Calculated properties

Formula	Symmetry	System	measured	Method	Remark	Result
CaGa2O4	P21	-	-	hybrid DFT (HSE06)	-	E_f -2.31 eV per atom
Ta₂VN₃	Cm, No. 8	-	-	DFT-LDA	-	calculated E_g 0.00 eV
CaSn₂	P3̄m1, No. 164	+1.5% strain applied along the [112̄0] axis	-	DFT (PBEsol)	-	minimum optical phonon frequency ω_min at the Γ point (imaginary modes negative) 132.5 cm⁻¹
TeO₂	C2, No. 5	1.5 GPa	TeO2 (P41212) at ambient pressure: volume = 14.70 Å³/atom (diffraction)	DFT (PBEsol)	-	volume 14.3 Å³/atom
CoCu₂In₂	P3m1, No. 156	16 GPa	-	WC	-	total magnetic moment per atom 0.00 μB/atom
La₂PtTe	R3̄m, No. 166	-	-	HISS	-	Debye temperature from elastic constants 174.1 K
ordered Mg₀.₄Cd₀.₆Se	I4̄m2, No. 119	-0.5% (001) biaxial strain	-	DFT (PBEsol)	doubtful	static ε_r 9.2
Ba2As	I4/mmm	+3% biaxial strain in the (100) plane	unstrained Ba2As (I4/mmm): volume = 38.07 Å³/atom (diffraction)	DFT (r2SCAN)	-	volume 39.7 Å³/atom
Zn₂GaPN₄	I4̄, No. 82	-	-	hybrid DFT (HSE06)	-	calculated smallest valence-to-conduction band gap at the same k-point 4.409 eV
Ta6CN2	P-31m	-	-	DFT (r2SCAN)	-	volume 13.4 Å³/atom
NbNO	I4₁md, No. 109	-	NbNO (P21/c): optical gap = 2.1 eV (at an unstated temperature, on a film)	hybrid DFT (HSE06)	-	calculated E_g 2.08 eV
SnGe4C	I-4m2	-	-	DFT (PBEsol)	without LO-TO splitting	maximum zone-center phonon frequency (no LO-TO splitting) 465 cm⁻¹
MgLu2GeO6	R3	-2.4% biaxial strain in the (0001) plane	-	DFT (PBEsol)	-	calculated smallest valence-to-conduction band gap at the same k-point 4.365 eV
Ti₃Cu₂NiGaAl₂	Amm2, No. 38	-	-	DFT (r2SCAN)	-	calculated density 5.900 g/cc; mean NN distance 2.514 Å; a-axis lattice constant 3.116 Å; b-axis length 11.87 Å; length of lattice vector c 6.895 Å; average nearest-neighbor distance at the 11-coordinate Cu site 2.700 Å
NaLa₂TaO₆	P2₁/c, No. 14	-	-	DFT (r2SCAN)	-	minimum optical phonon frequency ω_min at the Γ point (imaginary modes negative) 62.58 cm⁻¹; mean electronic dielectric constant ε_∞ 4.197; orientationally averaged refractive index in the long-wavelength limit 2.049
NbIrPb	F4̄3m, No. 216	-	-	DFT (PBEsol)	-	volume 20.4 Å³/atom